DFT results

In experiments on CdS (F-43m), the volume is 24.81 Å³/atom (diffraction). With Stillinger-Weber (force field), we obtain for zinc-blende CdS [F$\bar{4}$3m] a cell volume per atom of 25 Å3/atom.

Calculations on the (100) face of Zr-Ga compound ZrGa$_3$ [I4/mmm] (film thickness 5.9 Å) with GGA-PBEsol yield a DOS near E$_F$ (about ±0.2 eV) of 0.677 states/eV per atom.

Calculations on Co$_2$Ni$_2$As$_3$P [Pmm2] with PET-OMat-S (machine-learned potential) yield a frequency of the highest optical mode at Γ in the computed cell of 343.3 1/cm.

When Mo2S3Se (alloy, P63/mmc) is measured, the optical gap is 1.79 eV (1 layer, photoluminescence). Calculations on substitutional chlorine on the sulfur site (site 1 of 3) in Mo$_2$S$_3$Se [P3m1] (site fraction 1/12) with LDA yield a calculated widest gap in the density of states around E$_F$ of 0.289 eV and a calculated HOMO-LUMO energy gap ΔE$_{HL}$ of 0.000 eV.